Bi4Nb10O36TcW in #2 was studied in r2SCANh (remark: the magnetic order is undecided), where its maximum atomic magnetic moment μ_max equals 1.65 μ_B and its saturation magnetic polarisation J_s equals 0.05 T. Within r2SCAN, C3CsSi in #164 is found to have a calculated band-gap energy of 0.00 eV. Hf3N8Nb3Zr2 in #67 was studied in r2SCAN, where its formation energy from the elements equals -1.63 eV/atom. The (0001) surface plane of Ru3W in #194 was studied in r2SCAN, where its work function φ equals 4.67 eV. GaGeH3CO3 in #148 was studied in an optimally tuned hybrid (PBE-based, with a spin-orbit correction), where its min. direct gap minus E_g (optimally tuned hybrid DFT) equals 0.10 eV. GaSc2Ti in #164 was studied in r2SCAN, where its mass density equals 4.37 g/cc, its decomposition energy ΔE_d (compound minus competing phases) equals 52 meV per atom, its E_coh equals 4.25 eV/atom and its electronic density of states at the Fermi level N(E_F) equals 0.81 per eV per atom. Al2Ge3Mg3P8 in #81 was studied in the study of doping limits (r2SCAN, against HSE06's band edges), where its VBM-referenced Fermi energy at the hole-doping limit equals 1.00 eV, its depth of the n-type pinning level below the bottom of the conduction band equals 0.76 eV and its lower of the n-type and p-type doping limits equals 0.76 eV. Within r2SCAN+rVV10, spinel FeRh2S4 is found to have a shear modulus μ of 45 GPa and an E of 118 GPa. Within r2SCAN, GaGe5NaNi34Zn23 in #38 is found to have a formation energy from the elements of -0.20 eV/atom. Within r2SCAN, Ag4O13Ru4 in #166 is found to have a shear modulus μ of 74 GPa and an E of 188 GPa. Within r2SCAN, Cd3O5Si in #160 is found to have a calculated band-gap energy of 0.72 eV. GdAg15Hg8CdGe7Te16Se16 in P1 was studied in r2SCAN+rVV10, where its mass density equals 6.69 g/cc, its decomposition energy ΔE_d (compound minus competing phases) equals 61 meV per atom and its E_coh equals 2.88 eV/atom. Within HSE06, CoMg6O7 in #148 (remark: the magnetic order is undecided) is found to have a net magnetic moment μ of 0.21 μB per atom. Within r2SCAN+rVV10, Be7O6S in #173 is found to have an average volume per atom of 7.8 A^3/atom. Within r2SCAN, the (001) surface plane of Bi2Hf3Rh2 in #139 is found to have a γ_surf of 0.06 J/m2. InMg2NaTe4 in #31 was studied in r2SCAN+rVV10, where its net magnetic moment μ equals 0.00 μB per atom. Within r2SCAN, Ni3CuGa3Al in R3 is found to have a mass density of 7.96 g/cc, a decomposition energy ΔE_d (compound minus competing phases) of 56 meV per atom, an E_coh of 4.12 eV/atom and an electronic density of states at the Fermi level N(E_F) of 0.21 per eV per atom. The (001) surface of Ru4ZnGa2Sn in P4/mmm was studied in r2SCAN+rVV10, where its γ_surf equals 2.32 J/m2. Within r2SCAN+rVV10, Ca9H18O17Te in #160 is found to have an exfoliation energy normalised by in-plane area of 13.9 meV Å⁻². The (311) surface plane of Fe3Sn4 in #12 was studied in r2SCAN, where its work function φ equals 4.31 eV. Within r2SCAN, Ge6NiSc2 in #65 is found to have an average volume per atom of 17.3 A^3/atom. BiDy3O8Rb4 in #194 was studied in HSE06, where its average volume per atom equals 17.4 A^3/atom. Within HSE06, Ag2GeS3 in #36 is found to have a formation energy from the elements of -0.31 eV/atom. Measurements on Ag2GeS3 (Cmc21) find a formation enthalpy of -198 kJ/mol (298 K, EMF). AlMgSbSe in #29 was studied in HSE06, where its calculated band-gap energy equals 2.49 eV. Ba2O7V2 in #2 was studied in r2SCAN, where its formation energy from the elements equals -3.05 eV/atom. Within PBEsol, the (102) surface of Sc6Hf2Zr in Amm2 is found to have a γ_surf of 1.56 J/m2. Within PBEsol, IrZr in #62 is found to have an average volume per atom of 17.9 A^3/atom. Measurements on IrZr (Pm-3m) find a volume of 18.26 Å³/atom (diffraction). Fe2CoNiP8 in P1 was studied in r2SCAN, where its shear modulus μ equals 130 GPa and its E equals 310 GPa. Hg3(HF)2(OH)3F3 in P21 was studied in HSE06, where its calculated smallest valence-to-conduction band separation at the same k-point equals 3.28 eV and its calculated E_g (with SOC) equals 3.21 eV. Within HSE06, AlMgN3Sn in #9 is found to have a calculated band-gap energy of 3.13 eV. Co6NbSn3 in #176 was studied in r2SCAN, where its maximum atomic magnetic moment μ_max equals 1.72 μ_B, its saturation magnetic polarisation J_s equals 0.65 T and its magnitude of the spin polarization at the Fermi level equals 6 %. The (001) surface plane of CoGe6Sc2 in #64 was studied in PET-MAD, on structures that it relaxed and DFT didn't (remark: on (001), next to Ge), where its MLIP energy of adjacent coadsorbed CH4 fragments (MLIP-relaxed structures) equals 0.13 eV.